Computed values

* B5P2AsSb2 (C2): PET-OMat-S (machine-learned potential) volume 15 Å³/atom
* monoclinic Ag₂Au₂SnPbO₄ (C2, monoclinic): HSE06 hybrid DFT volume 18 Å³/atom
* cubic BaGeF₆ (Fm3̄m, cubic): DFT (PBEsol) volume 21 Å³/atom; vs measured: BaGeF6 (R-3m): volume 13.63 Å³/atom (diffraction)
* LaRh2Si2N (I4/mmm), +4.5% biaxial strain in the (100) plane: r2SCAN+SOC volume 17 Å³/atom
* MnAl (Pm-3m), +2% biaxial strain in the (111) plane: DFT-LDA volume 12 Å³/atom
* tetragonal CuIn₂PSe₂ (I4̄m2, tetragonal), at 4 GPa: DFT (PBEsol) volume 23 Å³/atom
* trigonal Na₂ThAs₂ (P3̄m1, trigonal), +2.4% biaxial strain in the (11-20) plane: vdW-DF-cx volume 27 Å³/atom
* tetragonal Li₂PbGeTe₄ (I4̄2m, tetragonal): r2SCAN meta-GGA volume 30 Å³/atom
* monoclinic Ca₄Cu₃AuGa₂ (Cm, monoclinic), +1% biaxial strain in the (001) plane: r2SCAN+SOC volume 21 Å³/atom
* hexagonal Co₂Ge: PET-OMat-S (machine-learned potential) volume 12 Å³/atom
* Sb4Se4Br3Cl (Cm): PET-MAD-S 1.6+D3(BJ) (machine-learned potential) volume 29 Å³/atom
* tetragonal SrCa₃S₄ (P4/mmm, tetragonal): r2SCAN meta-GGA volume 24 Å³/atom
* D022 VNi₃, +0.8% uniaxial strain along [001]: r2SCAN-L volume 11 Å³/atom; vs measured: unstrained VNi3 (I4/mmm): volume 11.14 Å³/atom (diffraction)
* tetragonal Ba₂SrLa₃Ca₆ (I4mm, tetragonal), +3% biaxial strain in the (110) plane: r2SCAN+SOC volume 48 Å³/atom
* Ba4Hf3O10 (I4/mmm), at 8 GPa: r2SCAN+D3(BJ) volume 15 Å³/atom
* L12 Ni₃Sn (Pm3̄m, cubic), -0.8% uniaxial strain along [001]: r2SCAN meta-GGA volume 13 Å³/atom; vs measured: unstrained Ni3Sn (Pm-3m): volume 13.03 Å³/atom (diffraction)
* SnGe3SeS2Te (Pm): r2SCAN+rVV10 volume 25 Å³/atom
* cubic TiNb₃ (Fm3̄m, cubic): DFT (PBEsol) volume 17 Å³/atom
* ilmenite-type MgGeO₃ (R3̄, rhombohedral): PBEsol+D3(BJ) volume 10 Å³/atom; vs measured: volume 9.67 Å³/atom (diffraction)
* orthorhombic InGaAs₂ (Pmm2, orthorhombic): DFT (PBEsol) volume 21 Å³/atom
* orthorhombic GaAl₃Sb₄ (Pmm2, orthorhombic): WC volume 29 Å³/atom
* rhombohedral BaBiO₃, -1.6% uniaxial strain along [0001]: rMS-RPBEl volume 17 Å³/atom; vs measured: unstrained BaBiO3 (R-3): volume 16.58 Å³/atom (diffraction)
* orthorhombic Rb₄Au₄Se₂TeS (Imm2, orthorhombic), at 6 GPa: DFT (PBEsol) volume 26 Å³/atom
* tetragonal KAlTe₂ (I4/mcm, tetragonal): HSE06 hybrid DFT volume 33 Å³/atom
* rhombohedral Pd₂PtTe₃Se₃ (R3, rhombohedral): TM volume 22 Å³/atom
* cubic CaAlNi₄ (F4̄3m, cubic): DFT (PBEsol) volume 13 Å³/atom
* triclinic LuMoO₄Cl (P1̄, triclinic), +2% biaxial strain in the (001) plane: r2SCAN meta-GGA volume 17 Å³/atom
* orthorhombic CsPS₃ (Immm, orthorhombic): HSE06 hybrid DFT volume 33 Å³/atom
* orthorhombic Ca₂Rh₃Pt₂B₄ (Fmmm, orthorhombic): r2SCAN+rVV10 volume 14 Å³/atom
* wolframite-type MgWO₄, -2% biaxial strain in the (001) plane: r2SCAN meta-GGA volume 11 Å³/atom; vs measured: unstrained MgWO4 (P2/c): volume 10.98 Å³/atom (diffraction)
* orthorhombic LuPdP (Amm2, orthorhombic): r2SCAN meta-GGA volume 18 Å³/atom
* trigonal In₃GaAl₂N₆ (P3m1, trigonal), +2.4% biaxial strain in the (0001) plane: r2SCAN meta-GGA volume 14 Å³/atom